Sn₂Ni₃O₂ in R3̄m, no. 166 was studied in DFT-PBEsol, where its density equals 7.413 g/cm³, its mean distance to the nearest neighbour equals 2.094 Å, its lattice constant a equals 5.332 Å, its lattice constant c equals 12.16 Å and its mean distance from the O site to its 3 nearest neighbours equals 1.890 Å. Within DFT-PBEsol, LiPGeO₄ in I4̄, no. 82 is found to have a density of 3.072 g/cm³, a mean distance to the nearest neighbour of 1.711 Å, a lattice constant a of 5.080 Å, a lattice constant c of 7.310 Å and a mean distance from the P site to its 4 nearest neighbours of 1.555 Å. InCl in Cmcm, no. 63 was studied in DFT-PBEsol, where its density equals 4.527 g/cm³, its mean distance to the nearest neighbour equals 2.828 Å, its lattice constant a equals 4.247 Å, its lattice constant b equals 11.89 Å, its lattice constant c equals 4.365 Å and its mean distance from the Cl site to its 5 nearest neighbours equals 3.043 Å. Measurements on it find a density of 4.18 g/cm³ (red form). Within DFT-PBEsol, TaSiB2 in R-3m is found to have a density of 8.716 g/cm³, a mean distance to the nearest neighbour of 2.205 Å, a lattice constant a of 3.224 Å, a lattice constant c of 14.64 Å and a mean distance from the B site to its 6 nearest neighbours of 2.227 Å. Within DFT-PBEsol, NbTa₃C₂ in P3m1, no. 156 is found to have a density of 13.36 g/cm³, a mean distance to the nearest neighbour of 2.178 Å, a lattice constant a of 3.099 Å, a lattice constant c of 9.858 Å and a mean distance from the Nb site to its 3 nearest neighbours of 2.183 Å. Within DFT-PBEsol, SrBaO₂ in P4/mmm, no. 123 is found to have a density of 5.637 g/cm³, a mean distance to the nearest neighbour of 2.663 Å, a mean distance from Sr to its 6 nearest neighbours of 2.665 Å and a mean distance from Ba to its 6 nearest neighbours of 2.665 Å. ScAuGe in P63mc was studied in DFT-PBEsol, where its density equals 9.567 g/cm³, its mean distance to the nearest neighbour equals 2.659 Å, its lattice constant a equals 4.310 Å, its lattice constant c equals 6.787 Å and its mean distance from the Sc site to its 14 nearest neighbours equals 3.077 Å. Experiment gives it a = 4.308 Å (Guinier powder X-ray diffraction). SnGe in P3̄m1, no. 164 was studied in DFT-r2SCAN, where its density equals 5.476 g/cm³, its mean distance to the nearest neighbour equals 2.626 Å, its lattice constant a equals 4.312 Å, its lattice constant c equals 7.208 Å and its mean distance from the Sn site to its 4 nearest neighbours equals 2.726 Å.